DFT results

Formula & Symmetry & Case & measured & Theory & Remark & Result \\
\hline
cubic cobalt(II,III) oxide & Fd$\bar{3}$m, #227 & - & a = 8.11 Å (spinel), density 6.07 g/cm³ (cubic, 298 K) & DFT (PBEsol) & not the ground state & lattice constant a 7.981 Å; density 6.291 g/cm³; mean distance to the nearest neighbour 1.900 Å; shortest distance from Co to its first shell of neighbours 1.899 Å; longest distance from Co to its first shell of neighbours 1.902 Å \\
orthorhombic zirconium titanate & Pmmm, #47 & - & ZrTiO4 (orthorhombic, Pbcn): density 5.15 g/cm³ (theoretical density from unit cell) & DFT (r2SCAN) & - & lattice constant a 3.126 Å; lattice constant b 6.689 Å; lattice constant c 6.729 Å; density 4.794 g/cm³; mean distance to the nearest neighbour 2.009 Å; shortest distance from Zr to its first shell of neighbours 2.044 Å \\
hexagonal Fe$_{7}$Ru & P$\bar{6}$m2, #187 & - & - & DFT (r2SCAN) & - & lattice constant a 4.957 Å; lattice constant c 3.901 Å; density 9.843 g/cm³; mean distance to the nearest neighbour 2.404 Å; shortest distance from Fe to its first shell of neighbours 2.383 Å; longest distance from Fe to its first shell of neighbours 2.574 Å \\
orthorhombic perovskite lanthanum scandate & - & -2.4% biaxial strain in the (001) plane & LaScO3 (Pnma): a = 5.791, b = 8.095, c = 5.68 Å (diffraction, on the paper's own axes); unstrained LaScO3 (perovskite, Pnma): density 5.786 g/cm³ (from unit-cell volume) & DFT (PBE) & - & lattice constant a 5.698 Å; lattice constant b 7.950 Å; lattice constant c 5.808 Å; density 5.854 g/cm³; mean distance to the nearest neighbour 2.152 Å; shortest distance from La to its first shell of neighbours 2.389 Å \\
EuO & Fm-3m & -1% uniaxial strain along [111] & unstrained EuO (B1 (NaCl), Fm-3m): density 8122 kg/m³; unstrained EuO (fcc, Fm-3m): a = 5.14 Å & DFT (PBE) & - & lattice constant a 5.049 Å; density 8.671 g/cm³; mean distance to the nearest neighbour 2.524 Å; shortest distance from Eu to its first shell of neighbours 2.524 Å; longest distance from Eu to its first shell of neighbours 2.524 Å; mean transverse strain 0.255 % \\
10H-silicon carbide & P3m1, #156 & +3.6% uniaxial strain along [1-100] & unstrained SiC (10H, P3m1): a = 3.08, c = 25.18 Å; unstrained SiC (α, P63mc): density 3.17 g/cm³ (ceramic, sintered with B and Al additions, about 99% dense) & DFT (r2SCAN) & - & lattice constant a 3.156 Å; lattice constant c 25.11 Å; density 3.140 g/cm³; mean distance to the nearest neighbour 1.892 Å; shortest distance from Si to its first shell of neighbours 1.889 Å; longest distance from Si to its first shell of neighbours 1.929 Å \\
Ga3AlN2P2 & Cmm2 & - & - & DFT (PBEsol) & - & lattice constant a 7.011 Å; lattice constant b 7.041 Å; lattice constant c 4.934 Å; density 4.447 g/cm³; mean distance to the nearest neighbour 2.070 Å \\
CrW2NbC4 & Pmm2 & - & - & DFT (PBEsol) & - & lattice constant a 2.877 Å; lattice constant b 5.584 Å; lattice constant c 5.008 Å; density 11.57 g/cm³; mean distance to the nearest neighbour 2.134 Å \\
tetragonal Rb$_{4}$FeSbCl$_{12}$ & P4/mmm, #123 & -1% biaxial strain in the (001) plane & - & DFT (PBE) & - & lattice constant a 7.189 Å; lattice constant c 10.73 Å; density 2.828 g/cm³; mean distance to the nearest neighbour 2.633 Å; shortest distance from Cl to its first shell of neighbours 2.410 Å; longest distance from Cl to its first shell of neighbours 2.434 Å \\
tetragonal Hg$_{2}$MnAs$_{2}$O$_{9}$ & I4cm, #108 & - & - & PBE+U & - & lattice constant a 9.145 Å; lattice constant c 10.94 Å \\
ilmenite-type lithium niobate & R$\bar{3}$, #148 & - & a = 5.212, c = 14.356 Å (powder, Powder X-ray Rietveld refinement); LiNbO3 (R3c): density 4700 kg/m³ (single crystal, trigonal 3m) & DFT (PBEsol) & - & lattice constant a 5.193 Å; lattice constant c 14.16 Å; density 4.456 g/cm³; mean distance to the nearest neighbour 1.936 Å; shortest distance from Nb to another atom 1.887 Å \\
tetragonal Ca₂CuSbO₄ & P4/mmm & - & - & DFT (PBE) & - & lattice constant a 4.166 Å; lattice constant c 6.438 Å; density 4.896 g/cm³; mean distance to the nearest neighbour 2.197 Å \\
trigonal ZrSSe & P3m1, #156 & - & - & PBE+D3(BJ) & - & lattice constant a 3.680 Å; lattice constant c 5.869 Å; density 4.880 g/cm³; mean distance to the nearest neighbour 2.595 Å \\
orthorhombic HfZr$_{2}$NbN$_{4}$ & Cmmm, #65 & - & - & DFT (PBEsol) & - & lattice constant a 6.366 Å; lattice constant b 8.993 Å; lattice constant c 3.174 Å; density 9.318 g/cm³; mean distance to the nearest neighbour 2.233 Å; shortest distance from Nb to its first shell of neighbours 2.272 Å \\
orthorhombic ZnB₄Pb & Pmmm & - & - & DFT (PBEsol) & - & lattice constant a 3.134 Å; lattice constant b 4.012 Å; lattice constant c 5.395 Å; density 7.732 g/cm³; mean distance to the nearest neighbour 2.066 Å \\
AlBP2 & R3m & - & - & DFT (PBEsol) & - & lattice constant a 3.505 Å; lattice constant c 17.86 Å; density 2.615 g/cm³; mean distance to the nearest neighbour 2.076 Å \\